Simulation summary

Calculations on AgCuSn (space group I4/mmm, tetragonal) with PET-MAD-S 1.6 (machine-learned potential) yield a volume of 18.4 Å³ per atom. Calculations on D022 VNi₃ (space group I4/mmm, tetragonal) with SevenNet-l3i5 (machine-learned potential) yield a volume of 11.1 Å³ per atom. When it is measured, the volume is 11.14 Å³/atom (diffraction).